DFT results

LuScSi2O7 (C2), -0.8% biaxial strain in the (010) plane
functional: GGA-PBE
average volume per atom: 12.2 Å3/atom

tetragonal Mn6InGeC2 (P4/mmm, no. 123)
functional: GGA-PBE
density of states within about 0.2 eV of the Fermi energy: 0.764 states/eV per atom
spin polarization ratio near the Fermi energy: -43.57 %
maximum local spin moment: 2.211 Bohr magnetons

AlPO4 (P63mc), -2.4% biaxial strain in the (0001) plane
functional: GGA-PBE
average volume per atom: 17.4 Å3/atom
measured: unstrained AlPO4 (P3121): volume = 12.89 Å³/atom (diffraction)

orthorhombic WGa2B2 (Imm2, no. 44), -2.4% biaxial strain in the (100) plane, other dimensions held
functional: GGA-PBE
avg. NN distance r_NN: 2.030 Å
minimum first-shell coordination distance d_min of B: 1.697 Å
longest center-to-vertex distance in the B coordination polyhedron: 1.697 Å

tetragonal Ag6InSn (P4/mmm, no. 123), -1.5% biaxial strain in the (001) plane
functional: GGA-PBEsol
density of states within about 0.2 eV of the Fermi energy: 0.297 states/eV per atom
mean biaxial stress (tension positive): -1.079 GPa

orthorhombic AuAg2CuIn12 (Pmm2, no. 25), -1.6% biaxial strain in the (100) plane
functional: r²SCAN
density of states within about 0.4 eV of the Fermi energy: 0.318 states/eV per atom
mean biaxial stress (tension positive): -1.206 GPa

orthorhombic CaCo2CO (Fmmm, no. 69), at 8 GPa
functional: GGA-PBE
a: 6.951 Å
cell parameter along the b axis: 8.570 Å
unit-cell edge length c: 8.719 Å
ρ: 4.756 g/cm³
avg. NN distance r_NN: 1.968 Å
minimum first-shell coordination distance d_min of Ca: 2.853 Å

monoclinic ordered Cd0.5Zn0.5MnSe2 (Pm, no. 6), +3% biaxial strain in the (100) plane, other dimensions held
functional: GGA-PBE
maximum local spin moment: 4.152 Bohr magnetons
mean biaxial stress (tension positive): 3.098 GPa

tetragonal CuInO2 (P4mm, no. 99), at 6 GPa
functional: GGA-PBE
average volume per atom: 11.8 Å3/atom
measured: CuInO2 (R-3m) at ambient pressure: volume = 13.60 Å³/atom (diffraction)

orthorhombic Ba2BiTaO6 (Pmm2, no. 25), on the lattice of Pb2BiTaO6
functional: GGA-PBE
computed E_gap: 1.62 eV
measured: Ba2BiTaO6 (R-3): band gap = 3.2 eV (film, 40 nm, optical absorption)

delafossite CuYO2 (R-3m, no. 166)
functional: r²SCAN
electron band mass: 0.68 m₀

Mg3Hg (Pm-3m), on the lattice of Mg3In
functional: GGA-PBE
Voigt-Reuss-Hill Poisson ratio ν_VRH: 0.296
polycrystalline longitudinal sound velocity: 3.239 km/s
polycrystalline shear wave velocity: 1.742 km/s
Debye temperature from elastic constants: 203.7 K

hexagonal ordered W0.5Mo0.5SeTe (P-6m2, no. 187)
functional: HSE06@PBE
computed minimum direct band gap: 1.048 eV

Pb8Se7Te (C2/m)
functional: MACE-MPA-0 (machine-learned potential)
average volume per atom: 30.9 Å3/atom

AgCuAu (I4mm)
functional: PET-OMAD-S (machine-learned potential)
lowest q = 0 optical phonon frequency ν_opt (minus sign if imaginary): 86.80 cm-1

rhombohedral B5P3As2 (R3m, no. 160)
functional: LDA
remark: doubtful: it includes the strain energy of another functional's geometry
formation energy per atom: -0.26 eV/atom